Simulation summary

compound  symmetry  method  calculated minimum direct band gap [eV]  median optical transition energy E$_{med}$ [eV]  observed
rubidium iodate  Pmn2$_{1}$  evGW0@r²SCAN  4.123  8.927  RbIO3 (R3m): optical gap 4.0 eV (at an unstated temperature)